DFT results

## Zn2AgAu in P4/mmm
PBEsol results
DOS(EF): 0.232 states/eV per atom
mean Fermi speed: 14.11 10⁵ m/s

## ordered Ta0.5Nb0.5N in P321, -1.5% axial strain in the [1-100] direction
PBE results
N(E) within ~0.4 eV of EF: 0.116 states/eV per atom

## YGeSbTe4 in I-4m2
SevenNet-0 (machine-learned potential) results
lowest Γ-point phonon frequency excluding acoustic modes (imaginary reported as negative): -78.23 1/cm

## Bi3SbTe6, sheet
PBEsol results
calculated lowest direct band-gap energy E_dir: 1.121 eV

## AsGa2BN4 in Pm
HSE06@PBE results
calculated band-gap energy: 1.3 eV

## Ti2NbHfO8 in Cm, ε_biax = +0.8% in the (100) plane
PBEsol results
distance from Hf to its farthest first-shell neighbor: 2.256 Å
(100) out-of-plane strain: -0.910 %

## AlIn2As2Sb in P3m1
PBEsol+D3(BJ) results
remark: doubtful: it includes the strain energy of another functional's geometry
ΔHf: -0.1 eV/atom

## In4NAs3 in R3m, +2.4% biaxial strain in (10-10), no Poisson relaxation
PET-OMAD-S (machine-learned potential) results
strain energy Es: 12.20 meV atom⁻¹
average in-plane stress (tensile positive): 3.101 GPa

## ZrN in P63/mmc
PBE results
average volume per atom: 13 Å³/atom
measured: ZrN (Fm-3m): volume 11.99 Å³/atom (diffraction)

## AlB3As4 in Imm2
PBE+D3(BJ) results
density ρ: 3.859 g/cc
mean nearest-neighbour (NN) spacing: 2.011 Å
unit-cell edge length a: 3.514 Å
unit cell dimension b: 14.02 Å
lattice parameter c: 6.274 Å
average distance from the As site to the atoms in its nearest-neighbour shell: 2.014 Å

## ordered Ga0.5Al0.5P in P3m1, -3% axial strain in the [11-20] direction
PET-OMat-S+D3(BJ) (machine-learned potential) results
average volume per atom: 20 Å³/atom

## In2Ga3As5 in C2, -3.6% uniaxial strain along [100]
PBE+D3 results
strain energy Es: 7.325 meV atom⁻¹
σ_uniaxial (tensile > 0): -2.651 GPa

## In2La2N3F3 in Pm, lattice fixed to that of La2Y2N3F3
PBEsol results
calculated lowest direct band-gap energy E_dir: 1.398 eV

## Sn2ZnCdO6 in R3, R3 configuration, 54% heteroatomic pairs
PBE results
average electron effective mass: 0.17 m₀

## NbVTa2O10 in Amm2, pressurized to 20 GPa
GLLB-SC results
remark: doubtful
average electron effective mass: 3.39 m₀

## TiW2HfO8 in Cmm2, +1.5% biaxial strain in (001), no Poisson relaxation
r2SCAN results
N(E) within ~0.4 eV of EF: 0.385 states/eV per atom